## AlB2-type ScB2 [P6/mmm]
LDA results
volume: 9.5 Å3/atom
experiment: volume = 10.08 Å³/atom (diffraction)

## hexagonal WC [P-6m2], +2% biaxial strain in the (0001) plane
PBEsol results
volume: 10.6 Å3/atom
experiment: unstrained WC (P-6m2): volume = 10.38 Å³/atom (300 K, diffraction)